DFT results

crystal & space group & functional & K$_0$ [GPa] & measured \\
\hline
tantalum tetratelluride (TaTe$_4$) & P4/mcc, No. 124 & PET-OMAD-S (machine-learned potential) & 34 & - \\
indium(III) phosphate (InPO$_4$) & I4$_1$/amd, No. 141 & PET-OMAD-S (machine-learned potential) & 149 & InPO4 (Cmcm): bulk modulus 97 GPa (powder, synchrotron XRD in a diamond anvil cell) \\
Bi$_3$In$_4$SbS$_{12}$ & Pm, No. 6 & PBEsol & 39 & - \\
YZnGa3 & I4mm & PBEsol & 82 & - \\
WHf$_2$Se$_4$Te$_2$ & P3m1, No. 156 & rVV10 & 35 & - \\
MgAs$_2$P$_2$ & P2$_1$/c, No. 14 & AM05 & 51 & - \\
Ga$_3$In$_4$Sb$_2$As$_5$ & R3m, No. 160 & PBEsol & 55 & - \\
Mg$_5$Be$_3$S$_6$Se$_2$ & P3m1, No. 156 & MACE-MPA-0 (machine-learned potential) & 61 & - \\